Simulation summary

1. AlInPSb (space group P3m1): PBE lowest ω_opt(Γ) (< 0 if imaginary) 46.32 cm^-1
2. InS (indium(II) sulfide) (space group P-6m2), (0001) biaxial strain, ε_∥ = +3%, ε_⊥ = 0: LDA (remark: without LO-TO splitting) ω_max(Γ) 277 cm^-1; vs expt.: unstrained InS (Pnnm): highest zone-centre phonon = 317.6 cm⁻¹ (single crystal, 300 K, Raman scattering)
3. Ti2Mg3O7 (space group Cmc21): mBJ (remark: doubtful) effective mass of electrons 2.37 mₑ
4. MnCrPGe (space group Cm), uniaxially strained by -1% along [100]: PBEsol (remark: doubtful) net magnetization 0.0 μB per atom